formula & symmetry & case & method & remark & result & observed \\
\hline
Ga₂In₃PSb₄ & Imm2 & Sb-site As (site 1 of 4), 1 of 12 replaced & WC & - & DOS near EF (about ±0.4 eV) 0.062 states/eV per atom & - \\
CuAl2Se4 & I-42m & - & PBEsol & - & elastic tensor component C33 63.53 GPa; elastic tensor component C44 26.56 GPa; polycrystalline Poisson's ratio ν (Hill average) 0.304; longitudinal sound speed in the polycrystalline material 3.867 km s⁻¹; shear sound speed (polycrystalline) 2.054 km s⁻¹; ΘD (elastic) 241.8 K & - \\
TiSnPtS6 & Cm & - & r2SCAN+SOC & doubtful & conduction-band effective mass 1.50 m_0 & - \\
Ca₅In₂ & C2/c & - & PBEsol & - & DOS near EF (about ±0.4 eV) 0.679 states/eV per atom & - \\
CSi₃ & Cmcm & (0 0 1) surface plane, 5.0-Å-thick slab & HSE06 & doubtful & work function Φ 4.92 eV & - \\
GeLi₂O₅V & P4/nmm & - & r²SCAN & - & a 6.503 Å; cell parameter along the c axis 4.512 Å & a = 6.519, c = 4.509 Å (single crystal, 298 K, single-crystal X-ray diffraction) \\
Ru₆V₅Zn & Cmmm & (0 1 0) surface plane, 12.6-Å-thick slab & HSE06 & - & computed VBM–CBM gap 0.00 eV & - \\
CN₂Nb₂Zr & P3̄m1 & Zr-site Ta, 1 of 4 replaced & r2SCAN+rVV10 & - & DOS near EF (about ±0.4 eV) 0.391 states/eV per atom & - \\
Fe₄NiPt & Pmmm & - & PBEsol & doubtful & E_f 0.00 eV/atom & - \\
Ga₂Sc₃Zn₇ & C2/m & - & PBEsol & - & volume per atom 16.1 Å³ per atom & - \\
PtAg3 & R-3m & - & MACE-MPA-0 (machine-learned potential) & - & G_Hill 37.84 GPa; Hill-averaged Young's modulus 102.5 GPa; elastic tensor component C11 196.4 GPa; elastic tensor component C12 93.43 GPa; elastic tensor component C13 74.32 GPa; elastic tensor component C33 180.1 GPa & - \\
In₂MgSr₈ & Immm & (0 1 0) surface plane, 9.6-Å-thick slab & TM & - & work function Φ 2.54 eV & - \\
CaAu2In & P63/mmc & (10-10) surface, 4.1 Å film & optB88-vdW & doubtful & work function Φ 3.93 eV & - \\
Cr₃GaMn₂S₈ & R3̄m & Mn-site Cu, 1 of 4 replaced & PBEsol+DMFT & - & largest long-lived d-shell local moment in the paramagnetic state 4.675 μ_B; highest instantaneous on-site magnetic moment of the d electrons 4.713 μ_B & - \\
MnNi₃ & P6₃/mmc & (0001) surface plane, 6.1-Å-thick slab & AM05 & doubtful: it includes the strain energy of another functional's geometry & γ_surf 2.67 J/m² & - \\
AgPdZr & P4/nmm & Zr-site W, 1 of 8 replaced & HSE06 & - & DOS near EF (about ±0.4 eV) 0.322 states/eV per atom & - \\
Cu₄MoNi₃ & Pmm2 & - & vdW-DF2 & - & E_f 0.11 eV/atom & - \\
FeIr2Ni8 & C2/m & (100) surface, 12.3 Å film & r²SCAN & - & DOS near EF (about ±0.2 eV) 0.890 states/eV per atom; spin polarization P close to the Fermi level -58.50 %; largest local spin magnetic moment μ_spin 3.189 μ_B & - \\
HgS₂SeZn₂ & P3m1 & - & r2SCAN+SOC & doubtful: it includes the strain energy of another functional's geometry & E_f -0.67 eV/atom & - \\
RuIn2 & P4/mmm & neutral Ru vacancy, 24-atom cell, In-rich & SCAN+rVV10 & doubtful: it includes the strain energy of another functional's geometry & defect formation enthalpy ΔHf -0.05 eV & - \\
Fr2Tl3I5 & C2/m & (010) surface, 5.1 Å film & HSEsol & - & IP 5.66 eV & - \\
Ba₂Se₃ & P1̄ & (0 1 0) surface plane, 9.8-Å-thick slab & r2SCAN+SOC & doubtful: it includes the strain energy of another functional's geometry & γ_surf 0.45 J/m² & - \\
Ga₂IrLaPd & P4/nmm & - & MS0 & - & DOS near EF (about ±0.2 eV) 0.793 states/eV per atom & - \\
InScZr₄ & Cmmm & (0 1 0) surface plane, 21.2-Å-thick slab & PBEsol & - & work function Φ 4.02 eV & - \\
PdCr2Te4 & I41/amd & neutral Cr vacancy, 28-atom cell & r²SCAN & - & mean outward NN displacement Δr around the defect 0.020 Å; largest atomic shift in the host crystal 0.094 Å & - \\
AgAlY & P3m1 & - & SCAN+rVV10 & - & DOS near EF (about ±0.4 eV) 0.527 states/eV per atom & - \\
δ′-Ti2N & I41/amd & Mo substituting for Ti, 1 in 20 & HSE06 & - & DOS near EF (about ±0.4 eV) 0.330 states/eV per atom & - \\
Ti4Fe2Ir4Pd2ZnGa3 & Fmm2 & - & HISS & doubtful: it includes the strain energy of another functional's geometry & enthalpy of mixing ΔH_mix from the P4̄m2 end members Ti₂FeIr₂PdZn₂ and Ti₂FeIr₂PdGa₂ -98.44 meV/atom & - \\
Co₂Cu₃Ti₃ & P6̄2m & (101̄0) surface plane, 16.8-Å-thick slab & r²SCAN & - & γ_surf 2.68 J/m² & - \\
HfZrMoIr & F-43m & (110) surface, 6.9 Å film & PBEsol+DMFT & - & largest long-lived d-shell local moment in the paramagnetic state 0.540 μ_B; highest instantaneous on-site magnetic moment of the d electrons 1.874 μ_B; quasiparticle mass enhancement 1.202 & - \\
Zr3InC & Cmcm & - & PBEsol & - & DOS near EF (about ±0.4 eV) 0.682 states/eV per atom & - \\
NaCdAs & F-43m & (110) surface, 18.4 Å film & HISS & - & computed VBM–CBM gap 0.81 eV & - \\